Within r2SCAN0, elpasolite NaK2AlF6 is found to have a calculated VBM–CBM gap of 10.97 eV.
Li4H2O2BrCl (space group Pm) was studied in HSE, where its calculated VBM–CBM gap equals 5.16 eV.
lanthanum sesquioxide (space group R-3c, no. 167) was studied in optB88-vdW, where its calculated VBM–CBM gap equals 3.72 eV. In the lab, La2O3 (P-3m1) shows a band gap of 5.7 eV.
Within evGW0@r2SCAN, Al4Si4AsP3 (space group Cm, no. 8) is found to have a calculated VBM–CBM gap of 1.68 eV.
Within r2SCAN+SOC, the W-V compound W3V (space group Fm-3m, no. 225) is found to have a calculated VBM–CBM gap of 0.00 eV.
sodium rubidium sulfide (NaRbS) (space group P4_2/mmc, no. 131) was studied in HSE, where its calculated VBM–CBM gap equals 2.49 eV.
Within HSE12s, the La-Zn-Al compound LaZnAl (space group Imm2, no. 44) is found to have a calculated VBM–CBM gap of 0.00 eV.
Within evGW0@PBEsol, Ga4C3 (space group R-3m) is found to have a calculated VBM–CBM gap of 0.97 eV.
Within HSE, fcc palladium (+1.6% axial strain along [111] at fixed cross-section) is found to have a calculated VBM–CBM gap of 0.00 eV. In experiments on unstrained Pd (Fm-3m), the band gap is 0 eV (a metal, no gap).
Within LDA, Ga2Al2PAs3 (space group Fmm2) is found to have a calculated VBM–CBM gap of 1.20 eV.
Within HSE, the Sr-Pd-Cd compound SrPdCd (space group P-6m2, no. 187) is found to have a calculated VBM–CBM gap of 0.00 eV.
Within HLE17, Te2Se (space group Cmcm) is found to have a calculated VBM–CBM gap of 0.00 eV.
Within DSH, NaLi5H4At2 (space group C222, no. 21) is found to have a calculated VBM–CBM gap of 4.79 eV.
As2S2Se (space group R-3m, no. 166) (using the Sb2S2Se cell parameters) was studied in DSH, where its calculated VBM–CBM gap equals 0.72 eV. Experiment gives unstrained As2S2Se (amorphous) an optical gap of 1.79 eV (298 K, photon energy where absorption coefficient is about 8 cm-1, optical transmission).
Within MS-B86bl, rock-salt indium(II) telluride is found to have a calculated VBM–CBM gap of 0.00 eV. As measured, InTe (I4/mcm) has a band gap of 0.22 eV (polycrystal, optical absorption).
Within HSE, CsClF (space group I4/mmm) is found to have a calculated VBM–CBM gap of 5.08 eV.
Within HSE12, lanthanum platinum aluminum germanide (LaPtAl4Ge2) (space group R-3m, no. 166) is found to have a calculated VBM–CBM gap of 0.00 eV.
Ba2PdPtH8 (space group C2/m) was studied in GGA-PBEsol, where its calculated VBM–CBM gap equals 1.73 eV.
Hg3As2I2 (space group C2/m, no. 12) (P = 2 GPa) was studied in rev-vdW-DF2, where its calculated VBM–CBM gap equals 0.00 eV.
Within HSE, Fe4HfSi3 (space group P4/mmm) (-1% biaxial strain in the (001) plane) (remark: doubtful) is found to have a calculated VBM–CBM gap of 0.51 eV.
Within GGA-PBEsol, rubidium beryllium antimonide (RbBeSb) (space group P-6m2, no. 187) is found to have a calculated VBM–CBM gap of 0.69 eV.
Within r2SCAN+D3(BJ), tellurium disulfide (space group C2, no. 5) ((100) in-plane biaxial strain of +2.4%) is found to have a calculated VBM–CBM gap of 1.15 eV.
Within HSE, lanthanum yttriate (space group P-3m1, no. 164) (+1% uniaxial strain parallel to [0001]) is found to have a calculated VBM–CBM gap of 5.51 eV.
Within GGA-PBEsol, Na4Br3Cl (space group Amm2, no. 38) is found to have a calculated VBM–CBM gap of 4.14 eV.
Within AM05, the Pt-Co-Zn-Ga compound PtCoZnGa (space group F-43m, no. 216) (remark: not the ground state) is found to have a calculated VBM–CBM gap of 0.00 eV.
ditin trioxide (space group C2/m, no. 12) ((001) in-plane biaxial strain of -2%) was studied in LMBJ, where its calculated VBM–CBM gap equals 1.95 eV.
Within HSE, the Al-Sc-Pd compound Al2ScPd2 (space group C2/m, no. 12) is found to have a calculated VBM–CBM gap of 0.00 eV.
Within HSE12s, the La-Ru-Pd compound La2RuPd (space group P4/mmm, no. 123) is found to have a calculated VBM–CBM gap of 0.00 eV.
Within HSE, RuPt4 (space group R-3m) is found to have a calculated VBM–CBM gap of 0.00 eV.
Within HSE06+D3(BJ), lithium fluorosulfate (space group C2/m, no. 12) ((001) in-plane biaxial strain of +1.5%) is found to have a calculated VBM–CBM gap of 8.13 eV.
Within HSEsol, the Fe-Pd-Pt compound Fe4PdPt3 (space group I4/mmm, no. 139) is found to have a calculated VBM–CBM gap of 0.00 eV.
Within MS1, the Nb-Os-Ni-Sn compound Nb2OsNiSn2 (space group I-42d, no. 122) is found to have a calculated VBM–CBM gap of 0.31 eV.